DFT results

W3TeO12 (space group P1, No. 1); DFT-r2SCAN; average volume per atom 12.6 A^3/atom
ZrNb3Ga2C2 (space group P3m1, No. 156); DFT-r2SCAN; average volume per atom 15.0 A^3/atom
NaAu(NO3)4 (space group P21/c, No. 14); DFT-r2SCAN; average volume per atom 13.3 A^3/atom
RbCeVO5 (space group C2/c, No. 15); DFT-r2SCAN; average volume per atom 17.3 A^3/atom
Ca3Fe5Sn3O16 (space group Pm); r2SCAN+U; average volume per atom 11.6 A^3/atom
AgPbPuSe3 (space group P21/m, No. 11); r2SCAN+rVV10; average volume per atom 26.5 A^3/atom
Mg3Pd2In4 (space group C2/m, No. 12); DFT-r2SCAN; average volume per atom 21.2 A^3/atom
TaRh4Al5 (space group P4/mmm, No. 123); DFT-r2SCAN; average volume per atom 13.9 A^3/atom
C4H8O2 (space group P-1, No. 2); r2SCAN+rVV10; average volume per atom 8.2 A^3/atom; vs measured: volume = 9.13 Å³/atom (150 K, diffraction)
HfZrZn17 (space group R3m, No. 160); DFT-r2SCAN; average volume per atom 14.6 A^3/atom
Rb4U3NbO12 (space group Im-3m); r2SCAN+U; average volume per atom 15.5 A^3/atom
Au4HgP10 (space group R3m, No. 160); DFT-r2SCAN; average volume per atom 19.4 A^3/atom